Simulation summary

We ran GGA-PBE on Ge2N2O (space group Cmc21) and found that its mass per unit volume is 4.408 g/cm^3, its mean nearest-neighbour distance is 1.805 angstrom, its unit cell dimension a is 9.433 angstrom, its b lattice parameter is 5.839 angstrom, its c-axis length is 5.179 angstrom and its avg. NN distance at the Ge site (4 neighbors) is 1.831 angstrom. In the lab, it shows a = 9.312, b = 5.755, c = 5.105 Å (time-of-flight neutron diffraction, on the paper's own axes). We ran GGA-PBE on ZrTaGe2 (space group Immm) and found that its mass per unit volume is 9.559 g/cm^3, its mean nearest-neighbour distance is 2.694 angstrom, its unit cell dimension a is 3.797 angstrom, its b lattice parameter is 4.954 angstrom, its c-axis length is 7.710 angstrom and its avg. NN distance at the Ta site (10 neighbors) is 2.953 angstrom.